Computed values

At the PET-OMAD-S (machine-learned potential) level, a neutral vacancy on the C sublattice in tetragonal CSi$_3$ (space group P-4m2) (32-atom supercell, Si-rich conditions) shows a formation energy of 1.87 eV. According to DFT-PBEsol, Ta substituting for Zr in ZrAl3 (space group C2/m) (1 in 8) has a substitution energy of 1.11 eV. According to DFT-PBEsol, tetragonal NaAlSi (space group P4/nmm) (+0.75% biaxial strain in the (001) plane) has a unit-cell parameter a of 4.133 Å and a lattice parameter c of 7.279 Å. Measurements on unstrained NaAlSi (tetragonal anti-PbFCl type, P4/nmm) find a = 4.125, c = 7.368 Å (single crystal, single-crystal X-ray diffraction). According to DFT-HSE06, Pb2HfTiO6 (space group Pmm2) has a calculated largest gap near E$_F$ of 3.641 eV and a calculated ε(lowest unoccupied) − ε(highest occupied) of 3.641 eV. According to DFT-r2SCAN, neutral antisite Ta on the Si sublattice (next to 3 Mo, 5 Si and 2 Ta) in monoclinic TaWMoSi$_6$ (space group Cm) (27-atom simulation cell) has a DOS within ~0.4 eV of E$_F$ of 0.206 states/eV per atom. At the DFT-r2SCAN level, the (001) face of B20 OsSi (4.7 Å thick film) shows a work function φ of 5.10 eV. According to r2SCAN+D3(BJ)-ATM, Al3GaN2P2 (space group P3m1) has a calculated electronic band gap of 0.00 eV. At the DFT-PBEsol level, TaNbW2C4 (space group P3m1) shows a unit-cell parameter a of 3.082 Å and a lattice parameter c of 10.49 Å. According to DFT-PBEsol, the (001) face of orthorhombic NaO$_4$Cl (space group Cmcm) (7.1 Å thick film) has an E$_{vac}$ − E$_{CBM}$ of 2.06 eV. At the DFT-PBEsol level, tetragonal ordered Al$_{0.5}$In$_{0.5}$N (space group P4/mmm) shows a mixing energy relative to AlN and InN in the Fm-3m structure of 275.8 meV per atom. According to HSE06@PBE, the (001) face of ST12 Ge (film thickness: 8.8 Å, termination: H) has an E$_{vac}$ − E$_{CBM}$ of 3.45 eV. At the WC level, the (11-20) face of trigonal Ga$_3$P$_2$As (space group P3m1) (5.8 Å thick film) shows a VBM depth below vacuum of 5.28 eV. According to DFT-PBEsol, Bi substituting for Ge in monoclinic LiGeTaO$_5$ (space group C2/c) (1 of 4 replaced) (remark: doubtful) has a substitution energy of 3.57 eV. According to DFT-PBE, orthorhombic ordered Sn$_{0.5}$Ge$_{0.25}$Si$_{0.25}$O$_2$ (space group Pmmm) has a calculated largest gap near E$_F$ of 1.106 eV and a calculated ε(lowest unoccupied) − ε(highest occupied) of 1.106 eV. According to MACE-MPA-0 (machine-learned potential), the (111) face of cuprite-structure Ag$_2$O (8.0 Å thick film) has a surface energy per unit area of 0.51 J/m2. According to DFT-r2SCAN, a neutral Si vacancy in Pd2Si (space group Pnma) (24-atom cell, Pd-rich) has a formation energy of -0.07 eV.